Calculated properties

Within r²SCAN, Nb4WBe2Si (I4/mcm) is found to have a K$_0$ of 201 GPa.
Within r²SCAN, ZrCa$_7$N$_6$ (Ibam) is found to have a calculated minimum direct band gap of 1.71 eV.
Within r²SCAN, In$_2$Hf$_3$P$_2$ (R$\bar{3}$m) is found to have a V/N of 21.0 Å³ per atom.
AlNiYSi (Cmcm) (spin-orbit: if heavy) was studied in r²SCAN, where its minimum over directions of the phonon-limited resistivity ρ at room temperature (r2SCAN, with SOC correction if any) equals 13.88 uOhm cm, its ρ$_{max}$/ρ$_{min}$ over directions (r2SCAN, SOC-corrected where applicable) equals 2.33, its phonon-limited resistivity at 77 K from the Ziman formula (r2SCAN, including any spin-orbit correction) equals 2.43 uOhm cm, its relative increase in electron-phonon resistivity with temperature at room temperature in r²SCAN (spin-orbit correction included, if any) equals 0.382 % per K, its Drude relaxation time at room temperature (r2SCAN, with any spin-orbit correction) equals 10.8 fs and its Drude plasma frequency from r2SCAN, SOC-corrected where applicable equals 4.90 eV.
chalcopyrite magnesium silicon phosphide (I$\bar{4}$2d) was studied in r²SCAN, where its heat of formation equals -0.53 eV atom⁻¹.
Within HSE06, Pt$_3$MgO$_6$ (Cmmm) is found to have a V/N of 11.1 Å³ per atom.
Cu$_2$CaO$_4$ (I4$_1$/a) was studied in HSE06, where its highest principal lattice thermal conductivity at room temperature from the Peierls–Boltzmann equation with the HSE06 hybrid functional equals 18.72 W/(m K).
Sc$_3$CuO$_5$ (C2/c) was studied in r²SCAN+U, where its shear modulus equals 70 GPa and its Young's modulus E equals 185 GPa.
Within HSE06, Cs<sub>2</sub>ZnSF<sub>2</sub> (Pnma) is found to have a heat of formation of -2.10 eV atom⁻¹.
Within r²SCAN, from the optical spectrum, Ta3SiC (Cmcm) is found to have an intraband plasma frequency of 3.93 eV.
Within Boltzmann equation in PET-MAD, on a structure that the potential relaxed and DFT didn't, MgSi$_{10}$C$_{10}$ (P$\bar{3}$m1) (temperature: 300) is found to have an average lattice thermal conductivity at room temperature from the Boltzmann transport equation with a machine-learned potential of 118.59 W/(m K), an average lattice thermal conductivity without isotope scattering at room temperature from the Boltzmann transport equation with a machine-learned interatomic potential of 137.62 W/(m K), an average phonon broadening relative to mode frequency at room temperature from the BTE with a machine-learning force field of 0.24 %, a relative weight of the Wigner coherence term in κ$_{lat}$ at room temperature (BTE with an ML interatomic potential) of 0.95 %, a Γ$_{4ph}$/Γ$_{total}$ of heat-carrying modes (300 K, BTE, ML potential) of 2.5 % and a phonon mean free path at 50% cumulative lattice thermal conductivity at room temperature (BTE, machine-learning potential) of 114.3 nm.
Within r²SCAN, AlGaB$_2$O$_6$ (C2/c) is found to have a V/N of 7.8 Å³ per atom.
Within r²SCAN, TiSn3O8 (Cmmm) is found to have a calculated minimum direct band gap of 2.64 eV.
Within Boltzmann equation in the hybrid HSE06, Rb6MgTl6Sn6 (R-3) (temperature: 300) is found to have an average phonon linewidth-to-frequency ratio at room temperature from the Boltzmann transport equation with HSE06 of 9.17 %.
Within r²SCAN, the AlBe$_3$PSe$_3$ (11$\bar{2}$0) surface (R3m) is found to have a specific surface energy of 0.66 J/m^2.
Within r²SCAN+rVV10, PbHfN2 (R-3m) is found to have a heat of formation of -0.85 eV atom⁻¹.
Fe4GaGeTe3 (P-3m1) was studied in r²SCAN (remark: the magnetic order is undecided), where its net magnetization equals 0.00 μB per atom.
Within Boltzmann equation in r²SCAN+rVV10, AlGaSb$_2$ (P$\bar{4}$m2) (temperature: 300) is found to have an average κ$_{lat}$ (r2SCAN+vdW, 300 K) of 42.3 W/(m K), a minimum principal component of κ$_{ph}$(300 K) from the BTE at the r²SCAN level of 39.45 W/(m K), a r2SCAN Boltzmann-transport lattice thermal conductivity anisotropy (highest/lowest direction) at room temperature of 1.11, a mean relative phonon linewidth at room temperature (BTE, r2SCAN) of 0.42 % and a Wigner coherence term as a fraction of the total lattice thermal conductivity at room temperature (r2SCAN, Boltzmann transport) of 0.10 %.
Within r²SCAN, Ta2NbRu3 (Pmma) is found to have a crystal density of 13.33 g/cc, an energy above the convex hull of competing phases of 47 meV atom⁻¹, a cohesive energy of the solid of 7.22 eV atom⁻¹ and a DOS(E$_F$) of 0.51 per eV per atom.
MnLa (Pm$\bar{3}$m) was studied in r²SCAN, where its K$_0$ equals 39 GPa.
Within r²SCAN, YNa$_2$SbO (P4/mmm) is found to have a heat of formation of -1.64 eV atom⁻¹.
Ta$_3$Hf$_2$ScC$_6$ (C2/m) was studied in r²SCAN, where its average interband ε$_2$ from 800 to 2500 nm equals 6.7, its spectrally averaged (700–1350 nm) volume-normalised absorption of a small nanosphere in water equals 13.8 μm² per μm³ and its spectrally averaged (400–700 nm) volume-normalised absorption of a small nanosphere in water equals 12.1 μm² per μm³.
Within DD-r²SCANH with spin-orbit coupling, rutile ZnF2 (P42/mnm) is found to have an E$_g$^dir − E$_g$ (DD-r2SCANH) of 0.07 eV.
ZnCdSb$_4$ (P4$_1$) was studied in HSE06, where its calculated electronic band gap equals 1.17 eV.
Within Boltzmann equation in PET-MAD, on a structure that the potential relaxed and DFT didn't, RaPtO3 (Pnma) (temperature: 300) is found to have a relative weight of the Wigner coherence term in κ$_{lat}$ at room temperature (BTE with an ML interatomic potential) of 2.28 %, a Γ$_{4ph}$/Γ$_{total}$ of heat-carrying modes (300 K, BTE, ML potential) of 8.6 %, a phonon mean free path at 50% cumulative lattice thermal conductivity at room temperature (BTE, machine-learning potential) of 24.8 nm, a MLIP lattice thermal conductivity in the a direction at room temperature from the phonon BTE of 20.92 W/(m K), a MLIP-based phonon thermal conductivity in the b direction at room temperature from Boltzmann transport theory of 2.60 W/(m K) and a lattice thermal conductivity along the c axis at room temperature (BTE, MLIP) of 2.67 W/(m K).
GaAl3N4 (Pmn21) was studied in HSE06, where its calculated electronic band gap equals 4.98 eV. Measurements on Al0.75Ga0.25N (alloy, wurtzite, P63mc) find a band gap of 5.25 eV (film, 300 K, deep-UV photoluminescence).
W$_8$Al$_7$CoY$_8$O$_{48}$ (P1) was studied in r²SCAN+rVV10, where its shear modulus equals 112 GPa and its Young's modulus E equals 283 GPa.
Within r²SCAN, Na4C4As (R-3m) (remark: the magnetic order is undecided) is found to have a net magnetization of 0.05 μB per atom.
Within HSE06, SnCdCs$_2$ (Cmcm) is found to have a calculated minimum direct band gap of 0.57 eV.
TiNbAlB6 (P-6m2) was studied in r²SCAN, where its V/N equals 8.7 Å³ per atom.
Within r²SCAN, AgScO2 (Pna21) is found to have a crystal density of 5.00 g/cc, an energy above the convex hull of competing phases of 243 meV atom⁻¹ and a cohesive energy of the solid of 5.39 eV atom⁻¹.
Within r²SCAN, ZnMgSb$_4$ (Pc) is found to have a shear modulus of 18 GPa and a Young's modulus E of 47 GPa.